Computed values

DFT-r2SCAN predicts that Ag2PbSSe2 (Cmc21, #36) (remark: doubtful: the gap is so narrow that the bands may be crossed or inverted) has a calculated VBM–CBM gap of 0.0 eV. DFT-HSE06 gives AlHPRb (P63mc, #186) a calculated VBM–CBM gap of 3.0 eV. r²SCAN+rVV10 gives Al6IrNiPt2 (P3m1, #156) a calculated VBM–CBM gap of 0.0 eV. DFT-r2SCAN predicts that Ni4SbSn3 (C2/m, #12) has a calculated VBM–CBM gap of 0.0 eV. optB88-vdW gives PtS4Zr (P2/m, #10) (ε_[001] = -1%, uniaxial) a calculated VBM–CBM gap of 0.7 eV. DFT-r2SCAN gives Co8Fe4AlSi3 (Pm-3m) (+3% biaxial strain in the (001) plane, other dimensions held) a calculated VBM–CBM gap of 0.0 eV. PBEsol+SOC predicts that Nb2Se8TaW (Pmm2, #25) has a calculated VBM–CBM gap of 0.0 eV. HSE06+D3(BJ) gives SnTe8Ti2Zr (P2, #3) a calculated VBM–CBM gap of 0.0 eV. DFT-PBEsol gives InN2Sc (P3m1, #156) a calculated VBM–CBM gap of 0.8 eV. DFT-HSE06 gives Mo2TaNbAs6 (Cm) (at 6 GPa) a calculated VBM–CBM gap of 0.0 eV. GW (G0W0 from PBE) gives AsS3Sn (C2/m, #12) a calculated VBM–CBM gap of 1.7 eV. DFT-HSE06 predicts that CaNi3Si2 (P6/mmm, #191) has a calculated VBM–CBM gap of 0.0 eV. DFT-HSE06 predicts that As2In7N3Sb2 (P1, #1) (pressurized to 1.5 GPa) has a calculated VBM–CBM gap of 0.0 eV. GW (G0W0 from HSE06) gives AlC4Cs2O12Sc (P-1, #2) a calculated VBM–CBM gap of 7.6 eV. DFT-PBEsol predicts that Cd4HgTe6Zn (P3m1, #156) has a calculated VBM–CBM gap of 0.3 eV. In the lab, unstrained O6SrTa2 (Pnma) shows a band gap of 4.4 eV (powder, diffuse-reflection absorption spectroscopy). DFT-HSE06 predicts that O6SrTa2 (P-31m, #162) (ε_biax = -1.2% in the (10-10) plane) has a calculated VBM–CBM gap of 6.0 eV. evGW@r²SCAN predicts that BrOTl (Pmmn, #59) has a calculated VBM–CBM gap of 1.5 eV. DFT-HSE06 gives As2Se6Sn3 (P-31m, #162) a calculated VBM–CBM gap of 0.0 eV. LAK gives AsMg2N3 (Cmc21, #36) (+2.25% [100]/[001] shear strain) a calculated VBM–CBM gap of 3.7 eV. GW (G0W0 from r²SCAN) gives C5H8Te3 (C2/c) a calculated VBM–CBM gap of 2.2 eV. DFT-HSE06 gives F6GaInPb (P312, #149) a calculated VBM–CBM gap of 4.1 eV. As measured, unstrained AlN (phase not stated) has a band gap of 6.2 eV (extrapolated to 0 K, Varshni fit). DFT-HSE06 gives AlN (Fm-3m, #225) (ε_[110] = -2%, uniaxial) a calculated VBM–CBM gap of 6.1 eV. M05-2X gives Cd5HgSSe5 (R3) a calculated VBM–CBM gap of 3.7 eV. DFT-r2SCAN predicts that Cr2NbO8Ti (C222, #21) (pressurized to 3 GPa) has a calculated VBM–CBM gap of 0.0 eV. Measurements on MnSe (NaCl type, Fm-3m) find a band gap of 2.5 eV. LDA (VWN) predicts that MnSe (P-3m1, #164) has a calculated VBM–CBM gap of 0.4 eV. DFT-r2SCAN gives Bi3Sb2Se2 (C2/m, #12) a calculated VBM–CBM gap of 0.0 eV. In the lab, unstrained CuInS2 (I-42d) shows a band gap of 1.55 eV (bulk). DFT-HSE06 predicts that chalcopyrite CuInS2 (ε_[100] = +2%, uniaxial) has a calculated VBM–CBM gap of 1.2 eV. DFT-PBEsol predicts that ClHOSr (P63mc, #186) has a calculated VBM–CBM gap of 5.0 eV. optB86b-vdW gives Ge2STe (R3m) (+0.75% biaxial strain in the (0001) plane) a calculated VBM–CBM gap of 0.5 eV. DFT-r2SCAN predicts that BaZnIn (P63/mmc) has a calculated VBM–CBM gap of 0.0 eV. r²SCAN+rVV10 gives Cr10ReW (P-1, #2) (under biaxial strain of +3% in the (001) plane, other dimensions fixed) a calculated VBM–CBM gap of 0.0 eV. SOGGA predicts that P6Sr (Fddd, #70) has a calculated VBM–CBM gap of 0.0 eV.